DFT results

Crystal  Space group  System  Functional  Remark  Volume per atom [A^3/atom]  measured
Ni6Co2FeMn3  Pmm2  (001)-plane biaxial strain: +2%  r²SCAN  doubtful: it relaxed to a cell whose proportions differ from the given one's by over 8%  11.8  -
Mn6C2O  P4_2/mnm  -  r²SCAN  -  11.0  -
NaSr2Fe2N3  C2/c  -4.5% uniaxial strain along [100]  PET-OMat-S (machine-learned potential)  -  16.0  -
ZnRuLaSr3O8  Amm2  (100)-plane biaxial strain: -0.8%  MACE-MPA-0+D3(BJ) (machine-learned potential)  -  13.8  -
Zn4Mg4S7Se  P3m1  (10-10)-plane biaxial strain: -1.5%  PBEsol  -  20.9  -
ZnS  P3m1  -  rVV10  -  20.3  ZnS (10-layer polytype, P63mc): volume 19.76 Å³/atom (diffraction)
Zn2LaGeC  Cmcm  -  r²SCAN  -  17.5  -
L12-ordered Pt3Co  -  +0.5% uniaxial deformation along [001]  PBEsol  -  14.0  unstrained Pt3Co (Pm-3m): volume 14.06 Å³/atom (diffraction)
Ag4Pd4La3  Immm  -  HSE06  -  22.3  -
Al5InP2As4  P3m1  (0001)-plane biaxial strain: -1%  SevenNet-0 (machine-learned potential)  -  23.1  -
PbFeBa2O6  Fm-3m  under 9 GPa pressure  PBEsol  not the ground state  13.0  -
WSi  P2_13  +4.5% uniaxial deformation along [111]  r²SCAN  -  14.7  -
Ta2SrO6  C2/m  (100)-plane biaxial strain: +0.5%  PBEsol  -  14.7  unstrained Ta2SrO6 (Pnma): volume 13.12 Å³/atom (diffraction)
TiVIr6  P-6m2  at 5 GPa  PBEsol  -  13.7  -
RhSr2CdO5  Immm  -  vdW-DF2  -  15.6  -
PdPt2NiGe2  P3m1  at 4.5 GPa  PET-OMat-S (machine-learned potential)  -  14.9  -
Ti2Sr2Sb2OF2  I4/mmm  -  PET-OMat-S (machine-learned potential)  -  20.2  -
BiNiZr2P  P6_3/mmc  -  PBEsol  -  18.6  -
Ba2Sr2Se3Te  I4/mmm  at 4 GPa  PBEsol  -  31.8  -
C15Bi2O15W3  P-1  under 2 GPa pressure  LDA  doubtful: the cell isn't fully relaxed  13.9  C15Bi2O15W3 (P-1) at ambient pressure: volume 17.61 Å³/atom (diffraction)
SiO2  P6_222  +1.2% uniaxial deformation along [0001]  PBEsol  -  13.8  unstrained SiO2 (P6222): volume 13.23 Å³/atom (diffraction)
CrMnSi2  P2_1  -  PET-OMat-S (machine-learned potential)  -  11.9  -
In2B2N3As  Imm2  -  rev-vdW-DF2  -  13.4  -
Au4Ga3Bi3  P3m1  -  HSE06  -  23.5  -